CdHg$_{4}$TeSe$_{4}$ (I$\bar{4}$m2)
functional: r2SCAN+rVV10
calculated band gap: 0.00 eV

Ti$_{3}$SiN$_{4}$ (Pm$\bar{3}$m)
functional: r2SCAN
calculated band gap: 0.00 eV

Zn$_{4}$RbAs$_{3}$ (P4/mmm)
functional: r2SCAN
calculated band gap: 0.30 eV
lab value: band gap 0.58 eV (polycrystal, Arrhenius fit of intrinsic resistivity above 595 K)

Ruddlesden-Popper Fe$_{2}$La$_{2}$BaO$_{7}$
functional: r2SCAN+U
calculated band gap: 2.76 eV